DFT results

## TiWO5 (space group Pmn21), (100) surface, 5.7 Å film
GGA-PBE results
mean nearest-neighbour (NN) spacing: 1.782 Å
geometric slab thickness excluding atomic radii: 5.826 Å
smallest interatomic separation: 1.696 Å

## Al6GaBAs8 (space group P3m1)
GFN1-xTB (tight binding) results
K0: 73 GPa

## Na2ReI6 (space group R-3, No. 148), two-dimensional structure, 2-layer-thick film
PBE0@PBE results
calculated Eg: 3.0 eV

## Ti3Nb2N5 (space group Immm, No. 71), (001) surface, 22.8 Å thick film
PET-OMat-S (machine-learned potential) results
specific surface energy: 2.1 J m-2

## rutile vanadium(IV) oxide (space group P42/mnm, No. 136), neutral vanadium monovacancy, O-rich environment, 24 atoms per supercell
LAK results
remark: doubtful: it includes the strain energy of another functional's geometry
formation energy E_f: -1.8 eV

## wurtzite zinc monosulfide (space group P63mc, No. 186), (11-20) surface, 5.7 Å thick film
GGA-PBE results
remark: doubtful: it includes the strain energy of another functional's geometry
specific surface energy: 0.5 J m-2

## W3Ge2Si4 (space group C2/m, No. 12)
GGA-PBEsol results
unit cell dimension a: 12.14 Å
cell length b: 4.582 Å
c-axis lattice parameter: 4.579 Å
mass per unit volume: 10.75 g/cm³
mean nearest-neighbour (NN) spacing: 2.602 Å
lattice angle β of the conventional cell: 100.8 °

## CuPt-ordered Ga2PAs (space group R3m, No. 160), (11-20) surface, 6.0 Å thick film
GGA-PBE results
calculated Eg: 0.4 eV
expt.: bulk Ga2PAs (alloy, F-43m): band gap 2.0 eV (300 K)